## ordered Mo0.25W0.75 (Immm, #71), under biaxial strain of +2% in the (010) plane
DFT-HSE06 results
volume: 16.1 Å3/atom

## TaNb2W3 (P4/mmm, #123)
PET-OMAD-S (machine-learned potential) results
volume: 16.5 Å3/atom

## ordered Ba0.2Sr0.8Te (C2/m, #12)
DFT-PBEsol results
volume: 37.2 Å3/atom

## Ta2Ni (Fmmm, #69)
DFT-r2SCAN results
volume: 15.4 Å3/atom
measured: Ta2Ni (I4/mcm): volume 15.55 Å³/atom (diffraction)

## Pb5Si3 (Amm2, #38)
DFT-HSE06 results
volume: 32.2 Å3/atom

## zircon LuVO4
DFT (LDA) results
volume: 12.3 Å3/atom
measured: volume 12.80 Å³/atom (298 K, diffraction)

## Mg2V4CN (P-3m1)
optB86b-vdW results
volume: 13.0 Å3/atom

## Sc2C (P63/mmc, #194)
DFT (LDA) results
volume: 17.1 Å3/atom

## ordered GaAs0.8Sb0.2 (R3m, #160)
WC results
volume: 24.4 Å3/atom

## LaZn3In (I4mm, #107)
optB88-vdW results
volume: 21.3 Å3/atom

## cubic Laves phase HfCr2
DFT-r2SCAN results
volume: 14.6 Å3/atom

## Si2GeSn (P3m1), at 1.5 GPa
optB88-vdW results
volume: 24.1 Å3/atom

## KLiSnS2 (C2/m, #12), at a pressure of 4 GPa
PET-MAD-S 1.6+D3(BJ) (machine-learned potential) results
volume: 22.0 Å3/atom

## KCuCl2 (I-42d, #122)
DFT-PBEsol results
volume: 23.3 Å3/atom

## Mg2Sc6O (Fm-3m)
optB88-vdW results
volume: 20.6 Å3/atom

## scheelite-type CaMoO4 (I41/a, #88)
vdW-DF-C09 results
volume: 12.7 Å3/atom
measured: volume 12.99 Å³/atom (298 K, diffraction)

## CsTlInNbTe4 (I222, #23)
DFT-PBEsol results
volume: 37.2 Å3/atom

## BeZnTe2 (R3m, #160), under biaxial strain of +3% in the (0001) plane
PET-OMAD-S (machine-learned potential) results
volume: 26.2 Å3/atom

## Cr3ReFe2Al2 (Fmmm, #69)
DFT-PBEsol results
volume: 11.8 Å3/atom

## MgScGa2 (P4/mmm, #123)
DFT (LDA) results
volume: 17.0 Å3/atom

## CrMo4 (R-3m, #166)
DFT-r2SCAN results
volume: 14.9 Å3/atom

## KSrIrH6 (F-43m, #216)
mBEEF results
volume: 13.3 Å3/atom

## Ni2B (I4/mcm, #140), at a pressure of 8 GPa
CHGNet 0.3.0 (machine-learned potential) results
volume: 8.5 Å3/atom
measured: Ni2B (I4/mcm) at ambient pressure: volume 8.82 Å³/atom (diffraction)

## MgFePt2 (P4/mmm, #123)
DFT-HSE06 results
volume: 15.0 Å3/atom

## Ta2NbMo3 (R-3m, #166)
LAK results
volume: 18.0 Å3/atom

## Cu2GaBTe4 (I-4, #82), uniaxial [100] strain of -0.5%
rev-vdW-DF2 results
volume: 25.4 Å3/atom

## K2NaZnF6 (I4/m, #87)
PET-MAD-S 1.6 (machine-learned potential) results
remark: doubtful
volume: 13.9 Å3/atom

## LaCN2I (P21/m, #11)
PET-OMAD-S (machine-learned potential) results
volume: 18.3 Å3/atom

## CsLiCdTeSe (C2221)
AM05 results
volume: 31.4 Å3/atom

## PtPdSn4 (P4/mmm, #123)
AM05 results
volume: 22.3 Å3/atom

## InGa3AsBi3 (Amm2, #38)
GAM results
volume: 35.2 Å3/atom

## HfZrZnIn (I4/mmm, #139), at a pressure of 15 GPa
DFT-r2SCAN results
volume: 17.7 Å3/atom